Calculated properties

Crystal  Space group  Case  Method  Remark  Result  lab value
YInI6  C2  -  rVV10  -  calculated lowest direct bandgap 1.286 eV  -
zirconium titanium molybdenum nitride Zr3TiMo2N6  C2/m  -  MACE-MPA-0 (machine-learned potential)  -  GH 110.6 GPa; Hill-averaged Young's modulus 291.6 GPa; Poisson's ratio (Hill) 0.318; longitudinal wave speed cL in a polycrystal 7.596 km/s; transverse elastic wave velocity in the polycrystal 3.921 km/s; Debye temperature (elastic) 579.2 K  -
zirconium titanium telluride ZrTiTe4  P2/m  Zr-site In (In_Zr), 1 of 4 replaced  optB86b-vdW  -  mean density of states in a window of roughly ±0.4 eV centred on EF 0.476 states/eV per atom  -
zinc cadmium mercury sulfide Zn3CdHg2S6  P1  -  vdW-DF3-opt1  doubtful: it includes the strain energy of another functional's geometry  formation energy referenced to the Cmc21 phases of Cd2HgS3 and Zn2HgS3 4.042 meV atom⁻¹  -
YGaF6  Fm-3m  neutral F vacancy, 32-atom cell  HSE06 hybrid DFT  -  calculated largest spacing between adjacent energy levels near the Fermi level 5.043 eV; calculated occupied-unoccupied gap 1.892 eV; total spin magnetic moment of the cell 1 μ_B; largest on-site spin moment 0.159 μ_B  -
calcium indium oxide Ca3InO  Pm-3m  neutral missing In atom (V_In), supercell of 35 atoms  HISS  -  mean density of states in a window of roughly ±0.4 eV centred on EF 0.351 states/eV per atom  -
Hf3Pb  P63/mmc  -  HSE06 hybrid DFT  doubtful: it includes the strain energy of another functional's geometry  ΔEf -0.04 eV atom⁻¹  -
intermetallic Mo2Ru4CuAl  R-3m  -  HSE06 hybrid DFT  doubtful: it includes the strain energy of another functional's geometry  ΔEf -0.26 eV atom⁻¹  -
corundum-type titanium(III) oxide  -  -  PET-MAD-S 1.6 (machine-learned potential)  -  volume per atom 10.3 A^3/atom  volume 10.53 Å³/atom (diffraction)
VMoMnFeAl  R3m  neutral vanadium antisite on the Al site, 35-atom supercell, referenced to the pure elements  SCAN+rVV10  doubtful: it includes the strain energy of another functional's geometry  formation energy E_f 1.07 eV  -
aluminum gallium nitride AlGa2N3  Cmc2_1  (100)-oriented surface, d_slab = 9.5 Å  HSE06@PBE  -  electron affinity χ 3.27 eV  -
Pb6SSe4Te  P1  neutral missing Se atom (V_Se) (site 2 of 4), 36-atom supercell, referenced to the pure elements  r2SCAN meta-GGA  -  formation energy E_f 2.54 eV  -
lead tin sulfide Pb4SnS5  I4/m  (100)-oriented surface, d_slab = 18.6 Å  HSE06 hybrid DFT  doubtful: the cells may differ in a second way, such as a distortion that only some of them made, so their differences needn't come from the stated change  calculated bandgap 1.45 eV  bulk Pb0.8Sn0.2S (alloy, Pnma): band gap 1.22 eV (295 K, diffuse reflectance)
yttrium indium nitride Y6In2N  Fm-3m  (111)-oriented surface, d_slab = 11.1 Å  r2SCAN meta-GGA  -  surface energy γ 1.06 J/m²  -
ScInO3  R-3  -  AM05  -  ΔEf -2.48 eV atom⁻¹  -
intermetallic V2Pd9Bi  P4/mmm  neutral vanadium antisite on the Pd site (site 2 of 4), supercell of 24 atoms  r2SCAN meta-GGA  -  mean radial shift ⟨Δr⟩ of the defect's first neighbours (negative if inward) 0.004 Å; greatest distance moved by any host atom 0.086 Å  -
Rb3ErP2O8  P-3m1  -  r2SCAN meta-GGA  -  largest on-site spin moment 2.922 μ_B  -
Ga3BN2P2  P3m1  (11-20) surface, 6.7 Å film  r2SCAN+SOC  -  calculated lowest direct bandgap 1.515 eV  -
Fe8Co5Ni3  P4mm  -  PET-OMat-S (machine-learned potential)  -  second-order elastic constant C11 153.9 GPa; second-order elastic constant C12 157.8 GPa; second-order elastic constant C13 126.4 GPa; second-order elastic constant C33 193.3 GPa; second-order elastic constant C44 104.3 GPa  -
intermetallic In3Sn  Pm-3m  -  LDA (VWN)  doubtful  mean density of states in a window of roughly ±0.2 eV centred on EF 0.396 states/eV per atom; average band velocity magnitude at EF 11.52 10⁵ m/s  -
Sb3AsS6  P2_1/m  -  HSE06+D3(BJ)  -  calculated lowest direct bandgap 0.937 eV  -
Hg6SSe5  Cm  neutral missing Se atom (V_Se) (site 4 of 5), 24-atom supercell, referenced to the pure elements  DFT (PBEsol)  -  formation energy E_f 1.46 eV  -
Ni6Si7Ge  Pm  -  DFT-LDA  doubtful: it includes the strain energy of another functional's geometry  formation energy referenced to the R-3m phases of Ni3Si4 and Ni3Ge4 16.52 meV atom⁻¹  -
cobalt aluminum silicide CoAlSi  P2_1/m  Co-site Cu (Cu_Co), 1 of 12 replaced  SOGGA11  doubtful: it includes the strain energy of another functional's geometry  energy of substitution 1.39 eV  -
intermetallic IrIn3  P4_2/mnm  In-site Al (Al_In) (8-fold site), 1 of 24 replaced  PET-OMAD-S (machine-learned potential)  -  energy of substitution -0.34 eV  -
ZrTiCu2Si4  P4mm  neutral Si interstitial, 32-atom cell, from the pure elements  DFT (PBEsol)  -  formation energy E_f 0.90 eV  -
intermetallic Nb6AlGa  Pm-3  -  MS0  -  volume per atom 17.1 A^3/atom  -
Y2ScAu  Imm2  -  PET-OMAD-S (machine-learned potential)  -  minimum optical phonon frequency ω_min at the Γ point (imaginary modes negative) 51.88 cm-1  -
Ti4SnTe8  F-43m  (001) surface, 16.9 Å film  DFT-LDA  -  magnetic moment 0.14 Bohr magnetons per atom  -
intermetallic MgY2Rh3  P-3m1  (10-10)-oriented surface, d_slab = 12.1 Å  rev-vdW-DF2  -  work function 3.79 eV  -
intermetallic Mg6GaSn  P4/mmm  neutral Ga antisite on the Mg site (Ga_Mg) (next to 4 Ga and 8 Mg), supercell of 32 atoms  r2SCAN meta-GGA  -  mean density of states in a window of roughly ±0.4 eV centred on EF 0.348 states/eV per atom  -
Hf4Zr4Mo3WIr4  P-43m  -  r2SCAN meta-GGA  -  volume per atom 17.7 A^3/atom  -